First-principles data

1. SnSb2Te4 (R-3m), point defect Te_Sn[0], periodic cell with 28 atoms: HSE06 hybrid DFT (remark: doubtful: the moment doesn't fit the electron count, so bands are partly filled on this k-mesh) calculated highest occupied to lowest unoccupied eigenvalue gap 0.000 eV, total spin moment per cell 0.748 μ_B, largest local magnetic moment (spin contribution) 0.188 μ_B
2. Cu2GaAlO4 (copper gallium aluminum oxide) (C2/m), point defect Cd_Al, (10-10)-oriented, in-plane biaxial strain of +2.4%, 1 of 4 sites doped: DFT (PBEsol) calculated width of the largest electronic gap close to EF 0.902 eV, calculated highest occupied to lowest unoccupied eigenvalue gap 0.000 eV [measured: undoped CuAl0.5Ga0.5O2 (alloy, R-3m): band gap = 2.84 eV (optical absorption)]
3. AgCu (P3m1): DFT (PBEsol) C13 91.78 GPa, C33 213.0 GPa, C44 34.08 GPa, polycrystalline Poisson's ratio ν (Hill average) 0.364, longitudinal wave velocity of the polycrystalline aggregate 4.337 km/s, polycrystalline shear wave velocity 2.005 km/s
4. SnGeSSe (P2_1/m), atomically thin sheet, number of layers: 1: DFT-LDA E_vac − E_VBM 5.04 eV
5. Li2TaNbO6 (lithium tantalum niobium oxide) (C2): DFT (PBEsol) (remark: doubtful: the cell and its end members may not have kept one structure) LiNbO3–LiTaO3 mixing energy (C2/m endmembers as reference) 0.685 meV/atom
6. ordered CdSe0.5Te0.5 (P3m1): DFT (PBE) formation energy per atom -0.52 eV per atom
7. alpha-cadmium sulfate(100) surface, 13.0 Å thick film: r2SCAN+rVV10 E_vac − E_VBM 7.92 eV
8. Co3InSnS2 (cobalt indium tin sulfide) (R-3m), point defect Co_In[0], periodic cell with 28 atoms: DFT (PBE) total spin moment per cell 3.988 μ_B, largest local magnetic moment (spin contribution) 2.278 μ_B
9. fcc Fe (Fm-3m), (001) surface, 14.0 Å film: DFT (PBEsol) (remark: not the ground state) calculated band gap 0.00 eV [measured: bulk Fe (gamma, Fm-3m): band gap = 0 eV (metallic, no gap)]
10. Na5LiC6 (Imm2), (010) surface, 12.1 Å film: PET-OMat-S (machine-learned potential) specific surface energy 0.39 J/m²
11. Ca3CdO4 (calcium cadmium oxide) (P4/mmm): DFT (PBEsol) unit-cell parameter a 3.361 Å, c lattice constant 9.454 Å, calculated density 4.612 g/cm³, avg. NN distance rNN 2.348 Å, minimum distance between any two atoms 2.319 Å
12. scacchite (manganese(II) chloride) (R-3m), atomically thin sheet, number of layers: 1: DFT (PBEsol) (remark: not the ground state) largest local magnetic moment (spin contribution) 4.376 μ_B
13. Sn3ZnO4 (Pmm2): r2SCAN+D3(BJ) reciprocal of the direction-averaged inverse hole effective mass 0.628 m_0
14. GaAlInP3 (gallium aluminum indium phosphide) (P3m1), (11-20) surface plane, 9.9 Å thick film: PBEsol+D3(BJ) CBM depth below vacuum 4.43 eV
15. ordered AlAs0.5Sb0.5 (P3m1), point defect V_Sb[0], periodic cell with 36 atoms: r2SCAN+D4 calculated width of the largest electronic gap close to EF 0.603 eV, calculated highest occupied to lowest unoccupied eigenvalue gap 0.000 eV
16. calcium metavanadate (CaV2O6) (C2/m), point defect Va_O[0] (site 1 of 3), periodic cell with 27 atoms: DFT (PBE) total spin moment per cell 2 μ_B